{"compound": "beta-Si3N4", "space_group": "P63/m", "system": "starting from the P63/m structure", "method": "PBEsol+D3(BJ)", "mean clamped-ion dielectric constant": 4.329, "experiment": "electronic permittivity 4"}
{"compound": "Li2SiO3", "space_group": "Cmc21", "system": "(100) biaxial strain, ε = -2.4%", "method": "PBE", "mean clamped-ion dielectric constant": 2.734, "direction-averaged n(0)": 1.653, "experiment": "unstrained Li2SiO3 (Cmc21): refractive index 1.591 (single crystal, at 589 nm, in the basal plane)"}
{"compound": "GaAlN2", "space_group": "P3m1", "method": "PBE+D2", "mean clamped-ion dielectric constant": 5.085, "direction-averaged n(0)": 2.255, "birefringence (ne − no)": 0.035, "experiment": "Al0.5Ga0.5N (alloy, P63mc): electronic permittivity 4.4 (film, in the basal plane, infrared ellipsometry)"}
{"compound": "CsBr", "space_group": "Pm-3m", "system": "lattice fixed to that of CsCl", "method": "PBEsol", "mean clamped-ion dielectric constant": 3.501, "direction-averaged n(0)": 1.871, "birefringence (ne − no)": 0.000, "experiment": "unstrained CsBr (Pm-3m): electronic permittivity 2.83 (low temperature); unstrained CsBr (cubic, Pm-3m): refractive index 1.6984 (at 589 nm, 298 K)"}
{"compound": "WN2", "space_group": "Fd-3m", "system": "+4.5% uniaxial strain along [001], other dimensions held", "method": "PBE", "remark": "doubtful", "mean clamped-ion dielectric constant": 13.75, "direction-averaged n(0)": 3.708}
{"compound": "cubic GaN", "method": "LDA", "mean clamped-ion dielectric constant": 6.207, "direction-averaged n(0)": 2.491, "birefringence (ne − no)": 0.000, "experiment": "electronic permittivity 5.35 (zinc blende, single crystal, 300 K), refractive index 2.5 (zincblende, at 413 nm)"}
{"compound": "MgCdTe2", "space_group": "R3m", "method": "PBEsol", "remark": "doubtful", "mean clamped-ion dielectric constant": 7.029, "direction-averaged n(0)": 2.651}
{"compound": "Cs2YAgF6", "space_group": "Fm-3m", "system": "+3% biaxial strain in the (110) plane", "method": "PBE", "mean clamped-ion dielectric constant": 2.411, "direction-averaged n(0)": 1.553}